Calculated properties

formula, space group, case, theory, remark, result, lab value
zirconium titanium nitride (Zr5TiN6), C2/m, uniaxial strain ∥ [001]: +4.5%, PBEsol, -, volume 11.7 Å³ per atom, -
Mn2OS, P-6m2, external pressure of 10 GPa, AM05, -, density of electronic states g(E) within roughly 0.2 eV on either side of the Fermi level 0.630 states/eV per atom; spin polarization near E_F -50.80 %; highest spin magnetic moment among all atomic sites 2.232 μ_B, -
baddeleyite-type TiO2, P21/c, -, PBE, -, computed VBM–CBM gap 2.33 eV, TiO2 (phase not stated): band gap 2.9 eV
GaAlAs2, P3m1, -, GW (G0W0@PBE), -, computed smallest valence-to-conduction band gap at the same k-point 1.777 eV, -
Pb3SiGe4, P3m1, -, PBE+rVV10L, -, computed VBM–CBM gap 0.00 eV, -
tin oxide (SnO), Pmn21, uniaxial strain ∥ [001]: -1%, PBE+D3(BJ), -, harmonic average of the effective mass of holes over crystal directions 0.897 mₑ, -
lutetium vanadium silver oxide (LuV4Ag3O12), C2/m, -, PBE+U, -, volume 11.1 Å³ per atom, -
ilmenite-type SnMnO3, -, -1.5% isotropic strain within the (0001) plane, rigid-ion Morse (force field), -, volume 11.9 Å³ per atom, unstrained SnMnO3 (R-3): volume 12.02 Å³/atom (diffraction)
ordered Ba0.5Sr0.5Ga2, Pmmm, in the unit cell of BaCaGa4, MACE-MPA-0 (machine-learned potential), without LO-TO splitting, highest Γ-point phonon frequency 199 cm⁻¹, -
yttrium palladium gallium oxide (YPdGaO4), I4mm, -, PBE, -, volume 13.6 Å³ per atom, -
BN, P63/mmc, +2% biaxial strain in the (0001) plane, rVV10, -, lattice parameter a 2.566 Å; density ρ 2.154 g/cm^3; mean nearest-neighbour distance 1.482 Å; shortest N–X distance (X in the first shell) 1.482 Å; longest N bond length in the first coordination shell 1.482 Å; out-of-plane strain ε_⊥ for the (0001) orientation 0.311 %, "unstrained BN (graphite-like, P63/mmc): density 2.25 g/cm³ (crystal specific gravity); unstrained BN (hexagonal, graphite-type, P63/mmc): a = 2.504 Å"
ordered Hf0.5Zr0.25Ti0.25O2, Cmm2, uniaxial strain ∥ [100]: -3%, MS2, -, computed smallest valence-to-conduction band gap at the same k-point 2.937 eV, -